Simulation summary

## CaCrRhO4 [No. 11]
r²SCAN+U results
atomic volume: 12.1 Å³ per atom

## Li4Fe5(PO4)6 [P-1]
r²SCAN+U results
ρ: 3.25 g/cm3
E_compound − E_competing phases: 10 meV per atom

## NaBaBi [No. 189]
DFT (r2SCAN) results
atomic volume: 37.2 Å³ per atom
measured: volume 36.16 Å³/atom (diffraction)

## sulvanite-type Cu3NbTe4 [No. 215]
hybrid DFT (HSE06) results
ΔHf: -0.19 eV per atom

## dimanganese boride [No. 140]
DFT-PBE results
atomic volume: 8.8 Å³ per atom
measured: volume 9.29 Å³/atom (diffraction)

## HfCu2Si2 [No. 139]
DFT (r2SCAN) results
rigidity modulus: 71 GPa
Young's modulus of elasticity: 186 GPa

## cadmium sulphate [No. 148]
hybrid DFT (HSE06) results
theoretical electronic band gap: 4.47 eV

## OsNb4N3H2 [No. 187]
DFT (r2SCAN) results
theoretical electronic band gap: 0.00 eV

## Sr2TiMoO6 [No. 87]
r²SCAN+U results
ρ: 5.55 g/cm3
E_compound − E_competing phases: 7 meV per atom

## Rh2Be3 [I4/mmm]
DFT (r2SCAN) results
theoretical electronic band gap: 0.00 eV

## LaPd5As3 [No. 63]
DFT (r2SCAN) results
atomic volume: 18.3 Å³ per atom

## LuCl3 [P-31m]
hybrid DFT (HSE06) results
theoretical Eg (direct): 6.62 eV

## RbReNCl5 [No. 2]
r²SCAN+rVV10 results
ρ: 3.91 g/cm3
E_compound − E_competing phases: 46 meV per atom
E_coh per atom: 3.71 eV per atom

## Na2CaAl6 [No. 164]
DFT (r2SCAN) results
atomic volume: 20.8 Å³ per atom

## CaZn2N2 [No. 164]
AFQMC on cohesion (against r²SCAN) results
change in cohesive energy on going from DFT to auxiliary-field QMC: -0.09 eV per atom

## α-sodium aluminum hydride, start: r²SCAN
GW (G₀W₀@r²SCAN) results
theoretical electronic band gap: 7.48 eV